Calculated properties

Calculations on Al3BN4 in P-43m with HSE06@PBE yield a theoretical VBM–CBM gap of 4.65 eV. With HSE06@PBE, we obtain for Al3InN4 in I4/mmm a theoretical VBM–CBM gap of 3.51 eV. With LDA, we obtain for SnSi2O6 in C2 (+1.2% isotropic strain within the (010) plane) a theoretical VBM–CBM gap of 3.06 eV. Calculations on Ti2MoCN2 in P3m1 with MS2 yield a theoretical VBM–CBM gap of 0.00 eV. Calculations on sodium nitrate in R32 (sheared by +6.75% between the [1-100] and [0001] axes) with HSE06 yield a theoretical VBM–CBM gap of 4.87 eV. With HSE06, we obtain for Ge5C3 in Amm2 (15 GPa) a theoretical VBM–CBM gap of 0.00 eV. Calculations on AgAuCuBi in P3m1 (in the unit cell of AgAuCuSn) with LDA yield a theoretical VBM–CBM gap of 0.00 eV. Calculations on Nb3VSe4Te4 in P3m1 (+1% isotropic strain within the (10-10) plane) with PBEsol yield a theoretical VBM–CBM gap of 0.00 eV. Calculations on aluminum nitride (10 GPa) with PBEsol+D3(BJ) yield a theoretical VBM–CBM gap of 4.62 eV. Experimentally, AlN (wurtzite, P63mc) at ambient pressure has a band gap of 6.28 eV (300 K). With B3LYP, we obtain for wurtzite boron arsenide in P6_3mc a theoretical VBM–CBM gap of 2.54 eV. Experimentally, BAs (cubic (zinc blende), F-43m) has a band gap of 1.82 eV (single crystal, 300 K, UV-visible absorption). With RPBE, we obtain for CeAuSn in P6_3mc (uniaxial strain ε = -1% along [0001]) a theoretical VBM–CBM gap of 0.00 eV. Calculations on Hf3SnO8 in P-4m2 with HSE06@PBE yield a theoretical VBM–CBM gap of 4.18 eV.